DFT results

* BaLaSiGe (Cmc2₁): MACE-MPA-0 (machine-learned potential) formation energy -0.64 eV per atom
* PdTl₂Cl₆ (Fm3̄m): DFT (r2SCAN) formation energy -0.93 eV per atom
* HfZr₃Mo₂Ge₄ (Amm2): PET-OMat-S (machine-learned potential) formation energy -0.65 eV per atom
* Sr8Si3GeO16 (P1): DFT-PBEsol formation energy -2.98 eV per atom
* Sc₂TeSe (P6₃/mmc): hybrid DFT (HSE06) (remark: doubtful: it includes the strain energy of another functional's geometry) formation energy -1.58 eV per atom
* MgScCu₄ (F4̄3m): DFT (r2SCAN) formation energy -0.23 eV per atom
* Ti2WAl (Fm-3m): r2SCAN+SOC (remark: doubtful: it includes the strain energy of another functional's geometry) formation energy -0.27 eV per atom
* In₈Si₃GeO₄ (C2): DFT (r2SCAN) formation energy -0.51 eV per atom
* WAgCu (I4mm): DFT-PBEsol formation energy 0.40 eV per atom
* Cs₄H₂FBr (Pmmm): DFT-PBEsol formation energy -1.21 eV per atom
* CaRhSi (P4/nmm): MACE-MPA-0 (machine-learned potential) formation energy -0.86 eV per atom
* MgZnGeSiO₆ (Cc): DFT (r2SCAN) formation energy -2.44 eV per atom
* Y₂Pt₃Al (P6₃/mmc): DFT (r2SCAN) formation energy -1.28 eV per atom
* Y₈P₄Te₃Se (Imm2): DFT (r2SCAN) formation energy -1.88 eV per atom
* NaAgZnCdIn₂S₆ (Pm): DFT-PBEsol formation energy -0.64 eV per atom
* Zr₂Ru₂Ir₃Rh (Fmmm): MACE-MPA-0 (machine-learned potential) formation energy -0.53 eV per atom
* TaRuSi (P2₁/m): r2SCAN+SOC (remark: doubtful: it includes the strain energy of another functional's geometry) formation energy -0.68 eV per atom
* LaInZnTe₃ (P2₁/m): TM (remark: doubtful: it includes the strain energy of another functional's geometry) formation energy -0.76 eV per atom
* GeScGaTe₄ (I4̄): PET-MAD-S 1.6 (machine-learned potential) formation energy -0.48 eV per atom
* TiNbGaC (P6₃mc): hybrid DFT (HSE06) formation energy -0.83 eV per atom
* KAcSeTe (R3m): DFT-PBEsol formation energy -1.61 eV per atom
* Li4Ge2S3O3 (P1): DFT-PBEsol formation energy -1.31 eV per atom
* HfSb (P2₁3): r2SCAN+SOC formation energy -0.61 eV per atom
* Ru₃Al₂B₂ (Cmmm): DFT-PBEsol formation energy -0.48 eV per atom
* PtGeSb (P2₁/c): DFT-PBEsol formation energy -0.46 eV per atom
* Ca₃W₂N₆ (I4/mmm): DFT (r2SCAN) formation energy -1.10 eV per atom
* Hf₆In₅Sb (Cmmm): mBEEF (remark: doubtful: it includes the strain energy of another functional's geometry) formation energy -0.27 eV per atom
* USiO4 (I41/a): DFT-PBEsol formation energy -2.95 eV per atom; vs measured: USiO4 (I41/amd): formation enthalpy = -1970 kJ/mol (powder, 298 K, oxide melt solution calorimetry)
* SrPb₄Se₅ (Immm): SCAN+rVV10 (remark: doubtful: it includes the strain energy of another functional's geometry) formation energy -0.91 eV per atom
* Mg₈Pt₂Bi₃ (Cmmm): DFT (r2SCAN) (remark: doubtful: it includes the strain energy of another functional's geometry) formation energy -0.40 eV per atom
* La₂YRhPd₂Sn₃ (Amm2): DFT (r2SCAN) formation energy -0.99 eV per atom
* plumboselite (Pb₃SeO₅), sheet, 1 layer: rVV10 formation energy -1.06 eV per atom